DFT results

Compound  Space group  System  Theory  Cell volume per atom [Å^3/atom]  experimental value
LuNi2Si2  I4/mmm  [100] axis strained uniaxially by +2%  vdW-DF-cx  14.4  -
wurtzite MgSe  P63mc  -  r²SCAN  26.2  -
irarsite (IrAsS)  P213  -  PET-OMat-S (machine-learned potential)  16.7  -
Ba3Ti2O7  Fmm2  -2.25% uniaxial strain along [010]  PBEsol  13.9  -
Rh2PdZn3  P4/mmm  under an applied pressure of 12 GPa  r2SCAN+D3(BJ)-ATM  12.7  -
Ti2NbPd  Cmmm  -  r2SCAN+rVV10  16.2  -
In2Al2PSbAs2  Pm  -  HSE06  26.3  -
Mg3Zr  Cmmm  -  BLYP  23.0  -
Ta2ZrV2N5  P3m1  -  PBEsol  10.0  -
Mo3N  P-6m2  -  r²SCAN  13.1  -
SrMgCu2Zn2  P-3m1  -  OFR2  18.9  -
gallium orthoniobate (GaNbO4)  F-43m  -  PET-OMat-S (machine-learned potential)  25.9  GaNbO4 (C2): volume 12.59 Å³/atom (diffraction)
Sc3CoAl3Ge2  P-62m  -  HSE12s  16.7  -
trigonal elemental selenium  P3121  -  r2SCAN+D3(BJ)  27.1  volume 26.10 Å³/atom (diffraction)
SnPbGe3Si3  Pm  -  N12  24.5  -
Ca2PtSe  R-3m  -  PET-MAD-S 1.6+D3(BJ) (machine-learned potential)  24.8  -